ScGaO3 in Pm-3m by MACE-MPA-0 (machine-learned potential) -> volume per atom 13.9 Å3/atom
W3SeO12 in P4mm, at 4 GPa by DFT-PBEsol -> volume per atom 13.1 Å3/atom
In2BSb3 in Imm2, -1.2% uniaxial strain along [001] by DFT (r2SCAN) -> volume per atom 28.6 Å3/atom
Rb3CrCl6 in I4/mmm by LDA+U -> volume per atom 30.7 Å3/atom
lead zirconate titanate 50/50 in Fm-3m by vdW-DF -> volume per atom 14.0 Å3/atom
La2MoN2O2 in P-6m2 by SevenNet-0 (machine-learned potential) (remark: doubtful: it relaxed to a cell whose proportions differ from the given one's by over 8%) -> volume per atom 16.6 Å3/atom
KLiNb2O6 in R3 by MACE-MPA-0 (machine-learned potential) -> volume per atom 13.3 Å3/atom
RuCoNiSi6 in Imm2 by DFT-PBE -> volume per atom 13.7 Å3/atom
ScAlN2 in P3m1 by DFT-PBE -> volume per atom 12.6 Å3/atom
platinum digermanide in Pnnm, -2% (001) biaxial strain by DFT (r2SCAN) -> volume per atom 17.7 Å3/atom [experiment: unstrained PtGe2 (Pnnm): volume 17.39 Å³/atom (diffraction)]
PbAl2HfO6 in P-3m1 by DFT-PBE -> volume per atom 12.4 Å3/atom
GaAlB2As4 in Pmm2 by DFT-PBE -> volume per atom 19.2 Å3/atom
AuPd3 in R-3m by EAM (force field) -> volume per atom 15.3 Å3/atom
Pb2Bi2O5 in P21/c by DFT-PBE (remark: doubtful) -> volume per atom 18.9 Å3/atom
ilmenite-type magnesium metagermanate in R-3, 2.5 GPa by rigid-ion Morse (force field) -> volume per atom 9.8 Å3/atom [experiment: MgGeO3 (R-3) at ambient pressure: volume 9.67 Å³/atom (diffraction)]
aluminium nitride in F-43m, +1.5% uniaxial deformation along [111] by PBEsol+D3(BJ) -> volume per atom 10.5 Å3/atom [experiment: unstrained AlN (P63mc): volume 10.43 Å³/atom (diffraction)]
Sn5Si3 in P-43m by GFN1-xTB (tight binding) -> volume per atom 29.0 Å3/atom
mercury monochloride in I4/mmm, +2% (100) biaxial strain by DFT (LDA) -> volume per atom 25.1 Å3/atom [experiment: unstrained HgCl (I4/mmm): volume 27.35 Å³/atom (diffraction)]
WMo in Cmmm, +2.4% biaxial strain in the (100) plane by DFT-PBEsol -> volume per atom 16.0 Å3/atom
Mg4MnO5 in P3m1 by PBE+U -> volume per atom 12.6 Å3/atom
Ge5SnN8 in Pm, -0.5% biaxial strain in the (100) plane by DFT-PBE -> volume per atom 13.3 Å3/atom
InH3O3 in P63/m by DFT-PBEsol -> volume per atom 9.1 Å3/atom
CuAu-ordered InGaSb2 by DFT-PBEsol -> volume per atom 31.5 Å3/atom
TaNb3As2Bi2 in Cm by DFT-PBEsol -> volume per atom 19.7 Å3/atom